First-principles data

Q: What does rMS-RPBEl give for Ir3Cr (Pm-3m)?
A: The average DOS within approximately ±0.2 eV of the Fermi level is 0.697 states/eV per atom, the mean Fermi velocity ⟨vF⟩ is 5.700 10⁵ m/s, the spin polarization P close to the Fermi level is 38.90 % and the maximum local spin moment is 2.121 μ_B.

Task: estimate the r2SCAN-L result for In4CuLiP2S4 (Pmn21).
Answer: calculated band-gap energy 0.39 eV

Q: What does DFT-PBEsol give for a neutral Sr vacancy (site 1 of 2) in Sr2RuGa (R3m) (28-atom cell, from the pure elements)?
A: The E_f is 2.22 eV.

Q: What does HSE12s+SOC give for the (110) facet of GaPtGe (F-43m) (4.2 Å slab)?
A: The average DOS within approximately ±0.2 eV of the Fermi level is 0.308 states/eV per atom.

Task: estimate the r2SCAN+rVV10 result for a Pb dopant on an As site (site 1 of 2) in Hf2As (P31m) (sublattice concentration 1/9).
Answer: substitutional energy 2.93 eV

Task: estimate the WC result for a (110) thin film of Ru2TiGe (thickness ~8 Å, Pb replacing the outermost Ge atoms).
Answer: average DOS within approximately ±0.2 eV of the Fermi level 0.627 states/eV per atom

Task: estimate the r2SCAN+D3(BJ)-ATM result for Hf3Sc5N8 (R-3m).
Answer: average DOS within approximately ±0.4 eV of the Fermi level 0.188 states/eV per atom

Task: estimate the DFT-r2SCAN result for Al4NPAs2 (I-42m) (remark: doubtful).
Answer: mh* (harmonic average over directions) 0.377 m_0

Q: What does r2SCAN50 give for wolframite-type NiMoO4 (P2/c)?
A: The maximum local spin moment is 1.803 μ_B.
As measured, NiMoO4 (C2/m) has an ordered moment of 1.45 μB (for Ni, 1.5 K, neutron powder diffraction).

Task: estimate the BEEF-vdW result for a neutral Si-on-Au antisite in YAuSi (Pnma) (24-atom cell).
Answer: average DOS within approximately ±0.4 eV of the Fermi level 0.426 states/eV per atom

Task: estimate the WC result for a neutral vacancy on the Hf sublattice (site 2 of 2) in a sheet of ordered Hf0.75Ti0.25Se2 (36-atom cell, μi = μi(pure element)) (remark: doubtful: it includes the strain energy of another functional's geometry).
Answer: E_f 7.24 eV

Q: What does DFT-PBEsol give for the (10-10) facet of Al3PdCa2 (P63/mmc) (9.7 Å slab)?
A: The work function is 3.06 eV.